Simulation summary

r2SCAN gives cubic lanthanum cobaltite (Pm-3m, no. 221) (at 2.5 GPa) a lattice constant a of 3.798 Å, a density of 7.454 g/cm³, a mean distance to the nearest neighbour of 2.056 Å, a shortest distance from Co to its first shell of neighbours of 1.899 Å, a longest distance from Co to its first shell of neighbours of 1.899 Å and a change in volume of -1.199 %. Experiment gives LaCoO3 (Pm-3m) at ambient pressure a = 3.82 Å (diffraction). Experiment gives LaCoO3 (R-3c) at ambient pressure a density of 7280 kg/m³ (298 K, from lattice constants).
PBEsol predicts that CdHgTe2 (P-4m2) (at 1 GPa) (remark: without LO-TO splitting) has a highest zone-center phonon of 154 cm-1.